| formula | symmetry | case | experiment | theory | remark | result |
|---|---|---|---|---|---|---|
| Ga2Se5 | I4/m | - | - | hybrid DFT (HSE06) | - | calculated band gap 2.39 eV |
| Zr2AgIn | Pmmm | - | - | PET-OMAD-S (machine-learned potential) | - | energy of formation -0.22 eV/atom |
| Ti4Co3Cu | Pmmm | under +4.5% shear between [100] and [010] | - | PET-OMat-S (machine-learned potential) | - | lowest optical phonon at the zone centre (negative if imaginary) -33.35 cm⁻¹ |
| CdCu2Zn2Se5 | R3m | - | - | SevenNet-l3i5 (machine-learned potential) | - | elastic constant C44 9.01 GPa; Poisson's ratio (Hill average) 0.394; longitudinal speed of sound in a polycrystal 3.650 km/s; transverse speed of sound in a polycrystal 1.528 km/s; elastic Debye temperature 179.7 K |
| CoNi2Ga | P4/mmm | - | - | OFR2 | - | net moment 0.51 μB/atom |
| Ti4TaW3Al2 | P4mm | - | - | AM05 | doubtful: it includes the strain energy of another functional's geometry | energy of formation -0.18 eV/atom |
| Cs2CaMgI2Br4 | I4/mmm | - | - | DD-r²SCANH | - | calculated smallest direct gap 6.146 eV |
| Ba3La | Pm-3m | - | - | hybrid DFT (HSE06) | - | calculated band gap 0.00 eV |
| Ca2PdAl3 | R-3m | - | - | MACE-MPA-0 (machine-learned potential) | - | bulk modulus 66 GPa |
| Na2LiVS2Se2 | P2 | - | - | hybrid DFT (HSE06) | - | calculated band gap 2.71 eV |
| CdSn2I6 | C2/m | - | - | hybrid DFT (HSE06) | - | calculated band gap 2.20 eV |
| CaBiS2Br | C2/m | +1% biaxial strain in the (010) plane | - | DFT (PBEsol) | - | static permittivity 20.4 |
| AgAuSn8 | C222 | (100)-plane biaxial strain: -1% | - | BEEF-vdW | doubtful: it relaxed to a cell whose proportions differ from the given one's by over 8% | volume 27.3 Å³/atom |
| Ba2HfSe4 | I4/mmm | - | - | HSE12 | - | calculated band gap 1.40 eV |
| AgCu5 | P4/mmm | +1.5% uniaxial strain along [110], other dimensions held | - | DFT (r2SCAN) | - | density of states within about 0.2 eV of the Fermi level 0.292 states/eV per atom; energy relative to the unstrained cell 1.860 meV/atom; uniaxial stress, positive in tension 2.925 GPa |
| Y2MoO6 | I-42m | - | Y2MoO6 (C2/c): volume = 12.70 Å³/atom (diffraction) | hybrid DFT (HSE06) | - | volume 14.1 Å³/atom |